Calculated properties

| Compound | Space group | Case | Theory | Remark | Volume [Å³/atom] | measured |
|---|---|---|---|---|---|---|
| WMoN2 | P3m1, No. 156 | +0.75% (0001) biaxial strain | DFT (LDA) | - | 9.9 | - |
| CsAsF6 (cesium hexafluoroarsenate) | R-3, No. 148 | - | CHGNet 0.3.0 (machine-learned potential) | - | 19.2 | - |
| L12 Pt3Ga | Pm-3m | - | revTPSS | - | 14.7 | Pt3Ga (P4/mbm): volume 14.76 Å³/atom (diffraction) |
| Ag2In | P63/mmc | - | PET-OMat-S (machine-learned potential) | - | 19.8 | - |
| Na2Li2OSe | R3m, No. 160 | 6 GPa | SevenNet-0 (machine-learned potential) | - | 15.0 | - |
| CaSrTi2O6 | Amm2, No. 38 | - | rigid-ion Morse (force field) | doubtful | 11.7 | - |
| Gd2CuO4 (gadolinium cuprate) | I4/mmm, No. 139 | - | DFT-PBE | - | 13.1 | volume 12.75 Å³/atom (diffraction) |
| Ti4H5 | P-42m, No. 111 | - | DFT-PBE | - | 9.1 | - |
| TiCo2Ta | P4/mmm, No. 123 | - | DFT-PBEsol | - | 13.3 | - |
| SrCl2 (strontium chloride) | Pnnm, No. 58 | - | DFT-PBEsol | - | 32.5 | SrCl2 (Fm-3m): volume 28.23 Å³/atom (diffraction) |
| Sn6C5Ge | P3m1, No. 156 | - | rVV10 | - | 18.6 | - |
| NiAg2Al5 | Pmm2 | - | PET-OMat-S (machine-learned potential) | - | 15.6 | - |
| 19H-SiC | P3m1 | - | DFT-PBE | - | 10.5 | volume 10.34 Å³/atom (diffraction) |
| Mg3Zn3S5Se | P3m1, No. 156 | -1.5% [11-20] uniaxial strain | PET-MAD-S 1.6 (machine-learned potential) | - | 21.5 | - |
| Ag2PbGeS4 | Ama2, No. 40 | - | DFT-PBEsol | - | 21.7 | - |
| SnMoS4 | Cm, No. 8 | +1.6% [010] uniaxial strain | DFT (LDA) | - | 19.1 | - |